At the r²SCAN level, monoclinic GeSi29N40 (Pm, #6) shows a bulk elastic modulus of 253 GPa. At the r²SCAN level, ScSb2 (I4/mcm) shows a bulk elastic modulus of 68 GPa. According to r²SCAN, trigonal Y3P2Te (P-3m1, #164) has a bulk elastic modulus of 81 GPa. At the r²SCAN level, RuN2 (Pnnm) shows a bulk elastic modulus of 311 GPa. In the lab, it shows a bulk modulus of 330 GPa (equation of state). At the r²SCAN level, ScCu5Ga7 (Imm2) shows a bulk elastic modulus of 112 GPa. At the r²SCAN level, CaLaCo4As4 (P4/mmm) shows a bulk elastic modulus of 95 GPa. At the r²SCAN+rVV10 level, TlNbOBr4 (C2) shows a bulk elastic modulus of 21 GPa. According to r²SCAN, cubic ZrTiW4 (F-43m, #216) has a bulk elastic modulus of 224 GPa.